Computed values

formula & symmetry & system & functional & atomic volume [A^3/atom] & observed \\
\hline
CsW$_2$N$_6$ & #227 & - & PET-MAD-S 1.6 (machine-learned potential) & 17.7 & - \\
CsO3Cl & R3m & - & PBE+D3(BJ) & 20.6 & volume 19.67 Å³/atom (298 K, diffraction) \\
ScGaO$_3$ & #8 & (010) biaxial strain, ε = -0.8% & PBE & 11.5 & - \\
LaY$_3$O$_6$ & #8 & -0.8% axial strain in the [001] direction & PBEsol & 13.9 & - \\
BiPb$_2$NbO$_6$ & #123 & - & MACE-MPA-0 (machine-learned potential) & 15.7 & - \\
SnSi$_2$C$_3$ & #156 & - & rev-vdW-DF2 & 12.7 & - \\
NbWVSi$_6$ & #42 & - & MACE-MPA-0 (machine-learned potential) & 13.6 & - \\
PtSi & P213 & - & MACE-MPA-0 (machine-learned potential) & 14.8 & PtSi (Pnma): volume 14.95 Å³/atom (diffraction) \\